Calculated properties

[DFT (r2SCAN)] wurtzite-stannite SnHgAg₂Se₄, +2% uniaxial strain along [001]: a = 8.421 Å, b-axis lattice constant = 7.437 Å, c lattice constant = 7.245 Å, crystallographic density D_x = 6.228 g/cm^3, mean NN distance = 2.592 Å, minimum first-shell distance around Hg = 2.660 Å [experimental value: SnHgAg2Se4 (Pmn21): a = 8.461, b = 7.34, c = 6.99 Å (diffraction, on the paper's own axes); unstrained SnHgAg2Se4 (orthorhombic, Pmn21): density 6.523 g/cm³ (calculated from X-ray cell)]
[hybrid DFT (HSE06)] α-PbO2-type SnO2 in Pbcn, -1.2% uniaxial strain along [001]: a = 4.757 Å, b-axis lattice constant = 5.750 Å, c lattice constant = 5.169 Å, crystallographic density D_x = 7.081 g/cm^3, mean NN distance = 2.029 Å, minimum first-shell distance around Sn = 2.029 Å [experimental value: SnO2 (Pbcn): a = 4.714, b = 5.727, c = 5.214 Å (powder, X-ray diffraction, on the paper's own axes); unstrained SnO2 (cassiterite, P42/mnm): density 6.9 g/cm³ (specific gravity)]
[DFT (r2SCAN)] CoCr₈ in I4/mmm: a = 8.468 Å, c lattice constant = 2.830 Å, crystallographic density D_x = 7.773 g/cm^3, mean NN distance = 2.439 Å, minimum first-shell distance around Cr = 2.437 Å, maximum first-shell Cr–neighbour separation r_max = 2.466 Å
[DFT (PBEsol)] Al₂Ga₃N₄Sb in Cm, +3% biaxial strain in the (001) plane: a = 11.46 Å, b-axis lattice constant = 3.324 Å, c lattice constant = 8.372 Å, crystallographic density D_x = 5.387 g/cm^3, mean NN distance = 2.026 Å, minimum first-shell distance around N = 1.952 Å
[DFT (r2SCAN)] Ti2VPtN in P4/mmm, -0.5% biaxial strain in the (110) plane: a = 4.124 Å, c lattice constant = 3.824 Å, crystallographic density D_x = 9.084 g/cm^3, mean NN distance = 2.152 Å, minimum first-shell distance around N = 1.912 Å, maximum first-shell N–neighbour separation r_max = 2.062 Å
[DFT (r2SCAN)] ordered Mg₀.₄Hg₀.₂Zn₀.₄Se in R3m: a = 4.145 Å, c lattice constant = 51.21 Å, crystallographic density D_x = 5.065 g/cm^3, mean NN distance = 2.519 Å
[DFT (r2SCAN)] BiCu₆SbSe₈ in Amm2, +2.4% biaxial strain in the (001) plane: a = 8.336 Å, b-axis lattice constant = 8.247 Å, c lattice constant = 10.90 Å, crystallographic density D_x = 5.955 g/cm^3, mean NN distance = 2.437 Å, minimum first-shell distance around Sb = 2.662 Å
[DFT (PBEsol)] ZrSiC₂ in P3m1, +1% biaxial strain in the (0001) plane: a = 3.338 Å, c lattice constant = 22.09 Å, crystallographic density D_x = 4.467 g/cm^3, mean NN distance = 1.978 Å, minimum first-shell distance around Zr = 2.101 Å, maximum first-shell Zr–neighbour separation r_max = 2.247 Å
[DFT (r2SCAN)] VBaAs₂O₈ in C2/m, at 10 GPa: a = 7.667 Å, b-axis lattice constant = 5.376 Å, c lattice constant = 7.364 Å, crystallographic density D_x = 5.160 g/cm^3, mean NN distance = 1.779 Å, minimum first-shell distance around O = 1.659 Å
[hybrid DFT (HSE06)] PdBaS₂ in Cmcm, -3% biaxial strain in the (001) plane: a = 6.618 Å, b-axis lattice constant = 10.31 Å, c lattice constant = 5.806 Å, crystallographic density D_x = 5.159 g/cm^3, mean NN distance = 2.529 Å, minimum first-shell distance around Ba = 3.064 Å
[DFT (PBEsol)] SnAgBaNaS₄ in I4̄: a = 7.060 Å, c lattice constant = 7.993 Å, crystallographic density D_x = 4.295 g/cm^3, mean NN distance = 2.572 Å
[HSE06+D3] Bi2Sb2STe5 in R3m: a = 4.252 Å, c lattice constant = 61.06 Å, crystallographic density D_x = 6.938 g/cm^3, mean NN distance = 2.980 Å, minimum first-shell distance around Bi = 2.768 Å, maximum first-shell Bi–neighbour separation r_max = 3.205 Å
[hybrid DFT (HSE06)] HgCd₂Mg₃Te₆ in Cm: a = 17.03 Å, b-axis lattice constant = 4.610 Å, c lattice constant = 10.95 Å, crystallographic density D_x = 5.066 g/cm^3, mean NN distance = 2.810 Å, ∠(a, c) of the conventional cell = 105.5 °
[HSE06+D3] C₆H₈N₁₀O₁₀ in P1̄, -0.5% biaxial strain in the (001) plane: a = 6.675 Å, b-axis lattice constant = 6.724 Å, c lattice constant = 8.202 Å, crystallographic density D_x = 1.845 g/cm^3, mean NN distance = 1.203 Å, minimum first-shell distance around H = 1.021 Å [experimental value: C6H8N10O10 (P-1): a = 6.713, b = 6.77, c = 8.138 Å (173 K, X-ray diffraction, on the paper's own axes)]
[DFT (r2SCAN)] Ti₃SiO in Cmcm: a = 3.145 Å, b-axis lattice constant = 10.37 Å, c lattice constant = 7.949 Å, crystallographic density D_x = 4.811 g/cm^3, mean NN distance = 2.194 Å
[DFT (r2SCAN)] Ga4Al2P3As3 in Pm, +3.6% uniaxial strain along [100]: a = 7.057 Å, b-axis lattice constant = 3.900 Å, c lattice constant = 9.576 Å, crystallographic density D_x = 4.099 g/cm^3, mean NN distance = 2.400 Å, minimum first-shell distance around As = 2.439 Å
[DFT (r2SCAN)] In2BiS4 in Imma, +3% uniaxial strain along [010]: a = 7.853 Å, b-axis lattice constant = 8.347 Å, c lattice constant = 11.12 Å, crystallographic density D_x = 5.164 g/cm^3, mean NN distance = 2.649 Å, minimum first-shell distance around S = 2.589 Å
[DFT (r2SCAN)] Cu2ZnSnS2Se2 in P1: a = 5.553 Å, b-axis lattice constant = 5.559 Å, c lattice constant = 6.786 Å, crystallographic density D_x = 5.172 g/cm^3, mean NN distance = 2.348 Å
[r2SCAN+D3(BJ)] MoWNbSe₆ in Cm, at 3 GPa: a = 12.44 Å, b-axis lattice constant = 3.332 Å, c lattice constant = 9.864 Å, crystallographic density D_x = 7.926 g/cm^3, mean NN distance = 2.522 Å, minimum first-shell distance around Mo = 2.516 Å
[r2SCAN+D3(BJ)] C18H12N6NiS4 in P-1, at 3 GPa: a = 6.969 Å, b-axis lattice constant = 8.512 Å, c lattice constant = 8.901 Å, crystallographic density D_x = 1.879 g/cm^3, mean NN distance = 1.206 Å, minimum first-shell distance around C = 1.076 Å
[DFT (r2SCAN)] Nb₁₁Ta in Immm, -0.5% biaxial strain in the (010) plane: a = 4.638 Å, b-axis lattice constant = 9.447 Å, c lattice constant = 9.821 Å, crystallographic density D_x = 9.284 g/cm^3, mean NN distance = 2.836 Å, minimum first-shell distance around Nb = 2.828 Å
[DFT (r2SCAN)] B2 ZnLu in Pm3̄m: a = 3.467 Å, crystallographic density D_x = 9.579 g/cm^3, mean NN distance = 3.002 Å, minimum first-shell distance around Zn = 3.002 Å, maximum first-shell Zn–neighbour separation r_max = 3.002 Å [experimental value: a = 3.491 Å (CsCl type, 298 K)]
[HSE06+D3] WSSe in P3m1, -0.75% biaxial strain in the (0001) plane: a = 3.180 Å, c lattice constant = 19.42 Å, crystallographic density D_x = 8.637 g/cm^3, mean NN distance = 2.443 Å, minimum first-shell distance around S = 2.392 Å, maximum first-shell S–neighbour separation r_max = 2.399 Å
[DFT (PBEsol)] TlC₄O₂F₂ in P1̄: a = 3.723 Å, b-axis lattice constant = 6.854 Å, c lattice constant = 10.10 Å, crystallographic density D_x = 4.353 g/cm^3, mean NN distance = 1.483 Å [experimental value: a = 3.718, b = 6.76, c = 10.202 Å (293 K, X-ray diffraction, on the paper's own axes)]